1. MgRuO4 in Pnc2, orthorhombic: DFT-PBEsol lowest optical phonon at the zone centre (negative if imaginary) 159.0 cm⁻¹
2. CdYAuGa in F-43m, cubic: DFT-HSE06 formation energy -0.6 eV per atom
3. SnO2 in P3221: DFT-HSE06 computed smallest direct gap 3.351 eV [experiment: SnO2 (rutile, P42/mnm): band gap = 3.5 eV]
4. La3Ge in Pm-3m, cubic: DFT-PBEsol bulk modulus 51 GPa
5. GaBAsSb in Cc, monoclinic: DFT-HSE06 volume 20 Å³ per atom
6. θ-dinickel silicide in P63/mmc, hexagonal: DFT-PBEsol formation energy -0.6 eV per atom [experiment: Ni2Si (Pnma): formation enthalpy = -140.7 kJ/mol (298 K)]
7. NbMo2SiC4 in P3m1, trigonal: optB86b-vdW density of states within about 0.2 eV of the Fermi level 0.127 states/eV per atom
8. ZrSn2S2Se4 in P3m1, trigonal: vdW-DF formation energy -0.8 eV per atom
9. Rb2CaMgF6 in Fm-3m, cubic: SevenNet-l3i5+D3(BJ) (machine-learned potential) shear modulus (Hill average) 34.66 GPa, Young's modulus (Hill average) 87.04 GPa, elastic constant C11 117.6 GPa, elastic constant C12 30.24 GPa, elastic constant C44 29.68 GPa, Poisson's ratio (Hill average) 0.256
10. wurtzite magnesium telluride, under 1 GPa pressure: mBEEF volume 33 Å³ per atom [experiment: MgTe (P63mc) at ambient pressure: volume = 32.42 Å³/atom (diffraction)]
11. Ra2SrSeS2 in C2/c, monoclinic: DFT-r2SCAN (remark: doubtful) hole mass (harmonic mean over directions) 0.747 m_e
12. In6AlSb7 in R3m, rhombohedral: mBEEF computed band gap 0.0 eV
13. FePtNi2N in P4/mmm, tetragonal: r²SCAN-L (remark: not the ground state) net magnetic moment 0.0 μB per atom
14. Zr2CuSn in P4/mmm, tetragonal, using the Ti2CuSn cell parameters: HSE12s computed band gap 0.0 eV
15. Sc4Au6CuAg in I4mm, tetragonal: MACE-MPA-0 (machine-learned potential) transverse speed of sound in a polycrystal 2.113 km/s, elastic Debye temperature 266.2 K
16. Zr3NbSi4 in Pm, monoclinic: r²SCAN+SOC formation energy -0.9 eV per atom
17. Ni2PdInSn2 in Imma: HISS computed band gap 0.0 eV
18. Hg2Zn2S3Te in P3m1, trigonal: mBEEF volume 25 Å³ per atom
19. PtO2 (platinic oxide) in P-3m1, trigonal, using the NiO2 cell parameters: vdW-DF3-opt1 (remark: doubtful: it relaxed to a cell whose proportions differ from the given one's by over 8%) computed band gap 1.5 eV [experiment: PtO2 (P-3m1): band gap = 1.8 eV (nanostructure, quoted from Jin et al.)]
20. Ta3HfW2 in P4/mmm: HSE12 volume 18 Å³ per atom
21. SrPbFeNbO6 in F-43m: DFT-HSE06 (remark: not the ground state; doubtful: two programs disagree under PBEsol) volume 13 Å³ per atom
22. CuSn2 in C2/m, monoclinic: DFT-HSE06 volume 21 Å³ per atom
23. FeGa in Cmcm, orthorhombic: DFT-PBEsol (remark: not the ground state) formation energy 0.0 eV per atom
24. B5P3Sb2 in R3m: DFT-r2SCAN formation energy 0.0 eV per atom